Simulation summary

Within PBEsol, ScCeSi (I4/mmm, no. 139) is found to have a calculated band gap of 0.0 eV. Within PET-OMat-S (machine-learned potential), MoNbZr2N4 (Pmm2, no. 25) is found to have a bulk modulus of 267 GPa. NbTaAs2O10 (Amm2, no. 38) was studied in r2SCAN+D3(BJ) (remark: without LO-TO splitting), where its top optical phonon equals 1019 cm⁻¹. TiSn2Se6 (C2/m) (on the lattice of HfSn2Se6) was studied in HSE06+D3(BJ), where its calculated smallest direct gap equals 0.836 eV. PtY (Cmcm, no. 63) was studied in AM05, where its density of states within about 0.2 eV of the Fermi level equals 0.699 states/eV per atom and its mean Fermi velocity equals 4.643 10⁵ m/s. Within PBEsol+D3, LiInS2 (lithium thioindate) (R-3m, no. 166) is found to have a bulk modulus of 58 GPa. GaInScLu2N5 (Imm2, no. 44) was studied in r²SCAN, where its volume equals 12 Å³ per atom. Within AM05, InAgAu2 (P4/mmm, no. 123) is found to have an energy of formation of -0.1 eV per atom. Zn4Be2Se2Te3S (Cm, no. 8) was studied in r²SCAN, where its volume equals 23 Å³ per atom. Within PBEsol, BaCrF6 (R-3m) (+0.5% biaxial strain in the (0001) plane) is found to have a volume of 14 Å³ per atom. As measured, unstrained BaCrF6 (R-3m) has a volume of 13.83 Å³/atom (diffraction). Sn2Pb2SeTe3 (R3m, no. 160) (-1% (0001) biaxial strain) was studied in PBEsol (remark: doubtful: the gap is so narrow that the bands may be crossed or inverted), where its calculated band gap equals 0.1 eV. Within PET-MAD-S 1.6 (machine-learned potential), Ga4Ta3HfSb4 (I4mm, no. 107) is found to have a volume of 20 Å³ per atom.